First-principles data

Q: What does GGA-PBEsol give for B₂AsN (P4̄m2, no. 115)?
A: The mean atomic volume is 9 Å³/atom.

Task: estimate the GGA-PBEsol result for MnSnCl₆ (P312, no. 149) (remark: not the ground state).
Answer: min. optical phonon freq. at Γ (imag. as negative) 75.61 cm⁻¹

Task: estimate the PBEsol+DMFT result for Sr2LaFe3O9 (P-3m1) (+1% biaxial strain in the (0001) plane, other dimensions held).
Answer: largest paramagnetic-state d-shell local moment at long times 4.009 Bohr magnetons and max. d-shell μ_inst 4.132 Bohr magnetons

Q: What does SevenNet-0 (machine-learned potential) give for OsSn₂ (Fmmm, no. 69)?
A: The Voigt–Reuss–Hill shear modulus is 21.38 GPa, the aggregate Young's modulus Y (VRH) is 60.38 GPa, the elastic stiffness coefficient c11 is 156.3 GPa, the elastic stiffness coefficient c12 is 97.42 GPa, the elastic stiffness coefficient c13 is 92.24 GPa and the elastic stiffness coefficient c33 is 153.0 GPa.

Q: What does G0W0+BSE give for C₈H₂₆Al₂N₄ (P1̄, no. 2) (at a pressure of 4.5 GPa)?
A: The n at 589 nm including e–h interaction is 1.800.

Q: What does mBEEF give for Sr₂CuH₆ (P3̄m1, no. 164)?
A: The N(E) within ~0.2 eV of EF is 0.228 states/eV per atom.

Q: What does r²SCAN give for Pb4SnS2Se3 (R-3m) (-2% biaxial strain in the (0001) plane)?
A: The elastic strain energy is 5.817 meV/atom and the average in-plane stress (tensile positive) is -1.657 GPa.

Q: What does r2SCAN+rVV10 give for In₂Te₂S₃ (C2/m, no. 12)?
A: The formation energy per atom is -0.4 eV/atom.

Task: estimate the GGA-PBEsol result for Eu₂InBi₅ (I4/mmm, no. 139) (remark: not the ground state).
Answer: min. optical phonon freq. at Γ (imag. as negative) 38.28 cm⁻¹

Q: What does GGA-PBEsol give for Ta₃VMn₄Co₈ (Pm3̄m, no. 221) ((111) biaxial strain, ε = +1.5%)?
A: The mean atomic volume is 13 Å³/atom.

Measurements on Ta (P-421m) find a volume of 18.34 Å³/atom (diffraction).
Q: What does rMS-RPBEl give for Ta (Fd3̄m, no. 227)?
A: The mean atomic volume is 18 Å³/atom.

Q: What does WC give for TiTa₂W₄ (C2/m, no. 12)?
A: The N(E) within ~0.2 eV of EF is 0.773 states/eV per atom.

Q: What does r²SCAN give for YbRuO₃ (Pnma, no. 62)?
A: The mean atomic volume is 11 Å³/atom.

Task: estimate the HSE result for LiCa₅Hg₅Sn (Imm2, no. 44).
Answer: theoretical energy gap 0.0 eV

Q: What does MACE-MPA-0 (machine-learned potential) give for ScHf3C2O2 (P3m1)?
A: The Voigt–Reuss–Hill shear modulus is 65.13 GPa, the aggregate Young's modulus Y (VRH) is 174.9 GPa, the elastic stiffness coefficient c11 is 376.9 GPa, the elastic stiffness coefficient c12 is 122.6 GPa, the elastic stiffness coefficient c13 is 79.56 GPa and the elastic stiffness coefficient c33 is 359.5 GPa.

Task: estimate the rVV10 result for C4H10 (P21/c) (-2.4% biaxial strain in the (001) plane) (remark: doubtful: two programs disagree under rVV10).
Answer: CBM effective mass 1.99 m_e

Q: What does PBEsol+DMFT give for Mn4CdGaC2 (P-6m2) (on the lattice of Mn4ZnGaC2)?
A: The largest paramagnetic-state d-shell local moment at long times is 1.680 Bohr magnetons, the max. d-shell μ_inst is 2.471 Bohr magnetons and the quasiparticle mass enhancement is 3.737.

Q: What does PET-OMAD-S (machine-learned potential) give for Y₄Pt₃Ga (Pmm2, no. 25) ((001) biaxial strain, ε = -2%)?
A: The elastic strain energy is 6.473 meV/atom and the average in-plane stress (tensile positive) is -2.421 GPa.

Q: What does N12 give for V₃MoC₄ (Imma, no. 74) (remark: doubtful: it includes the strain energy of another functional's geometry)?
A: The relative energy vs. P4/mmm ordering is -7.426 meV/atom.

Task: estimate the r²SCAN result for Ba3Ti2O7 (Imm2) (-3% biaxial strain in the (010) plane) (remark: doubtful: two programs disagree under PBEsol).
Answer: hole effective mass (harmonic mean over directions) 1.314 m_e

Q: What does SevenNet-0 (machine-learned potential) give for Hf₃TaAu₈ (Immm, no. 71)?
A: The mean atomic volume is 19 Å³/atom.

Task: estimate the MACE-MPA-0 (machine-learned potential) result for SrCu₂Ga₂ (P4/nmm, no. 129) (remark: without LO-TO splitting).
Answer: top zone-centre optical mode 175 cm⁻¹

In experiments on unstrained MgSiP2 (chalcopyrite, I-42d), the band gap is 2.03 eV (298 K, pseudodirect, E perpendicular to c, photoconductivity).
Task: estimate the HSE result for chalcopyrite MgSiP₂ (I4̄2d, no. 122) (+1% [100] uniaxial strain, lateral dimensions fixed).
Answer: theoretical energy gap 2.0 eV

Q: What does SevenNet-0+D3(BJ) (machine-learned potential) give for Ba₂AgSbO₆ (I4/m, no. 87) (uniaxial strain ε = +2.4% along [001])?
A: The mean atomic volume is 15 Å³/atom.

Q: What does HSE give for Pb₇Se₃Te₄ (R3̄m, no. 166) (R3̄m chemical order, 43% hetero-pairs) (remark: doubtful: it includes the strain energy of another functional's geometry)?
A: The relative energy vs. R3m ordering is 0.149 meV/atom.

Task: estimate the PET-MAD-S 1.6 (machine-learned potential) result for ordered Al₀.₆₂₅Ga₀.₃₇₅N (C222, no. 21) (uniaxial strain ε = -1.5% along [100]).
Answer: elastic strain energy 2.978 meV/atom and longitudinal stress in uniaxial tension (+) or compression (−) -7.437 GPa

Q: What does r²SCAN give for Ir₂CoPdSi₂ (P3m1, no. 156) ((0001) biaxial strain, ε = -2%)?
A: The N(E) within ~0.4 eV of EF is 0.500 states/eV per atom, the spin polarization near EF is -28.50 %, the maximum atom-resolved spin moment is 1.689 Bohr magnetons, the elastic strain energy is 12.11 meV/atom and the average in-plane stress (tensile positive) is -7.092 GPa.

Q: What does rev-vdW-DF2 give for GaAl₅N₅Sb (P3m1, no. 156) ((0001) biaxial strain, ε = +1.5%)?
A: The N(E) within ~0.4 eV of EF is 0.105 states/eV per atom, the elastic strain energy is 6.187 meV/atom and the average in-plane stress (tensile positive) is 4.935 GPa.

Task: estimate the rMS-RPBEl result for MnFe4Pt3Pd4 (Pmmm) (on the lattice of MnFe4Pt3Ni4).
Answer: N(E) within ~0.4 eV of EF 0.714 states/eV per atom, spin polarization near EF -39.00 % and maximum atom-resolved spin moment 3.684 Bohr magnetons

Task: estimate the mTASK result for Co₂PdNi₂ (C2/m, no. 12).
Answer: N(E) within ~0.2 eV of EF 0.862 states/eV per atom, spin polarization near EF -71.60 % and maximum atom-resolved spin moment 2.094 Bohr magnetons

Q: What does r²SCAN give for SrSn3Ti4O12 (Amm2) (-1.5% uniaxial strain along [010]) (remark: doubtful)?
A: The hole effective mass (harmonic mean over directions) is 0.893 m_e.

Q: What does PBEsol+SOC give for Ce₂S₂Te (I4/mmm, no. 139)?
A: The maximum atom-resolved spin moment is 0.868 Bohr magnetons and the largest orbital moment magnitude on any atom is 0.841 Bohr magnetons.